compound, space group, experimental value, functional, remark, ΔEf [eV per atom]
intermetallic GdRu4Ga8, #139, -, GGA-PBEsol, -, -0.37
Cd4S3Te, R-3m, -, GGA-PBEsol, -, -0.46
AlB5As6, #187, -, PBE+D3(BJ), -, 0.65
RuO2, Pa-3, "RuO2 (P42/mnm): formation enthalpy -305.1 kJ/mol (298 K, Kubaschewski thermochemical tables)", LAK, doubtful: it includes the strain energy of another functional's geometry, -1.24
ScYO3, R32, -, LDA, doubtful: it includes the strain energy of another functional's geometry, -3.90
RuCuGa6, P-6m2, -, LDA, doubtful: it includes the strain energy of another functional's geometry, -0.08
Al3Sb2Bi, I-4m2, -, optB88-vdW, -, -0.18
lithium cobalt zinc oxide (Li3Co2ZnO6), #12, -, GGA-PBEsol, -, -1.57
yttrium tantalum oxide (YTaO4), #115, "YTaO4 (M' monoclinic, P2/c): formation enthalpy -2067 kJ/mol (powder, 298 K, oxide melt solution calorimetry with literature oxide enthalpies)", r²SCAN, doubtful: it includes the strain energy of another functional's geometry, -3.36
NbV3S4Se4, P3m1, -, PBE+D3(BJ), -, -0.89
scandium gallium nitride (Sc4GaN5), #12, -, PET-MAD-S 1.6 (machine-learned potential), -, -1.80
TaSiCSn, Pmm2, -, LAK, doubtful: it includes the strain energy of another functional's geometry, 0.63
indium gallium selenide (InGaSe2), #187, -, r2SCAN+D3(BJ), doubtful: it includes the strain energy of another functional's geometry, -0.66
GaAlO3, R-3, -, r²SCAN, doubtful: it includes the strain energy of another functional's geometry, -2.73
niobium tungsten molybdenum sulfide (Nb2WMoS8), #25, -, r²SCAN, doubtful: it includes the strain energy of another functional's geometry, -1.06
copper selenide (Cu3Se2), #113, "formation enthalpy -98.9 kJ/mol (powder, 298.15 K, calorimetry)", GGA-PBE, doubtful: it includes the strain energy of another functional's geometry, -0.12